Within PBE, a sheet of FeCrO4 (-1.5% uniaxial strain in its plane, at right angles to a shortest lattice vector) is found to have an electron work function of 7.0 eV.

Within PBEsol, CdInAlO4 [R3m] is found to have a harmonic mean of the directional hole effective masses of 2.561 m0, a modulus of rigidity (Hill average) of 38.64 GPa, a Hill-averaged Young's modulus of 107.4 GPa, an elastic constant C11 of 217.5 GPa and an elastic constant C12 of 121.8 GPa.

In experiments on Al2Pt (Fm-3m), the formation enthalpy is -252 kJ/mol (quoted from the de Boer and Pretorius compilations). Within vdW-DF-cx, fluorite-type Al2Pt [Fm-3m] is found to have an E_f of -0.9 eV/atom.

Within PET-MAD-S 1.6 (machine-learned potential), SrMgSe2 [R-3m] ((0001) biaxial strain, ε = -0.75%) is found to have a ΔE vs. the undeformed cell of 0.944 meV atom⁻¹ and a ⟨σ∥⟩ (tension positive) of -0.796 GPa.

Ti3TaSi4 [Pmmm] was studied in MACE-MPA-0 (machine-learned potential), where its mean atomic volume equals 15 A^3/atom.

alpha-PbF2 [Pnma] (+1% biaxial strain in the (010) plane) was studied in PBE (remark: doubtful), where its effective mass of electrons equals 0.86 m0.

As measured, SiH (P-3m1) has a volume of 17.15 Å³/atom (diffraction). SiH [P-3m1] was studied in LDA, where its mean atomic volume equals 15 A^3/atom.

Co2NF [P-4m2] was studied in r2SCAN (remark: doubtful), where its density of electronic states g(E) within roughly 0.2 eV on either side of the Fermi level equals 0.340 states/eV per atom.